Computed values

- InGa$_2$N$_3$ (P3m1, #156): GFN1-xTB (tight binding) volume 14.2 Å³ per atom
- Cd$_2$PI (R3m, #160): PBE+D3 volume 31.4 Å³ per atom
- SnSi3O8 (C2/m): rigid-ion Morse (force field) volume 9.2 Å³ per atom
- In$_8$P$_3$NAs$_4$ (R3m, #160): MACE-MPA-0 (machine-learned potential) volume 26.4 Å³ per atom
- B$_4$N$_3$P (Amm2, #38): vdW-DF-cx volume 7.3 Å³ per atom
- Fe$_5$ZnO$_8$ (F$\bar{4}$3m, #216), uniaxial strain ∥ [111]: -0.5%: MACE-MPA-0 (machine-learned potential) (remark: not the ground state) volume 11.5 Å³ per atom
- AgGaSeS (I2$_1$2$_1$2$_1$, #24), -1% (001) biaxial strain: r²SCAN volume 22.9 Å³ per atom
- FeNi$_2$Ge (P4/mmm, #123), +2% (001) biaxial strain: r²SCAN (remark: not the ground state; doubtful) volume 11.8 Å³ per atom
- BaFe2HfO6 (R32): GGA-PBEsol volume 11.1 Å³ per atom
- Li$_2$SbNbO$_6$ (R3, #146): GGA-PBEsol volume 11.2 Å³ per atom
- SrMg3Ni2O6 (Cm): PBE+U volume 10.9 Å³ per atom
- VNb2CN2 (P3m1): PET-MAD-S 1.6 (machine-learned potential) volume 10.4 Å³ per atom
- Co$_3$Ru (P$\bar{6}$m2, #187): GGA-PBEsol volume 11.3 Å³ per atom
- BiSbSeTe$_2$ (R3m, #160), +1.5% (0001) biaxial strain: PBE+D3(BJ) volume 31.1 Å³ per atom
- NaLiAs$_2$Se$_4$ (Cm, #8), uniaxial strain ∥ [010]: -2%: PET-OMAD-S (machine-learned potential) volume 22.3 Å³ per atom
- AuAlI$_4$ (R$\bar{3}$m, #166): PBE+D3(BJ) volume 31.0 Å³ per atom
- Ti$_4$CN$_3$ (C2/m, #12), uniaxial strain ∥ [100]: +0.8%: GGA-PBEsol volume 9.5 Å³ per atom
- In2AlAs3 (I-4m2): PET-OMat-S (machine-learned potential) volume 27.4 Å³ per atom
- In$_5$P$_2$AsN$_2$ (Cm, #8): PET-OMAD-S (machine-learned potential) volume 21.4 Å³ per atom
- NaCl-type SnSb: r²SCAN volume 28.9 Å³ per atom [measured: volume = 28.79 Å³/atom (diffraction)]
- ordered Cd$_{0.25}$Zn$_{0.75}$O (R3m, #160), +0.75% (0001) biaxial strain: GGA-PBEsol volume 12.9 Å³ per atom
- InGa$_2$Sb$_2$Bi (P3m1, #156): GGA-PBEsol volume 31.6 Å³ per atom
- ZnSnF$_6$ (Pm, #6): SevenNet-0+D3(BJ) (machine-learned potential) volume 13.1 Å³ per atom [measured: ZnSnF6 (R-3): volume = 13.55 Å³/atom (diffraction)]
- CoCdSb2S2 (Pm), -1% biaxial strain in the (001) plane: PET-OMat-S (machine-learned potential) volume 20.9 Å³ per atom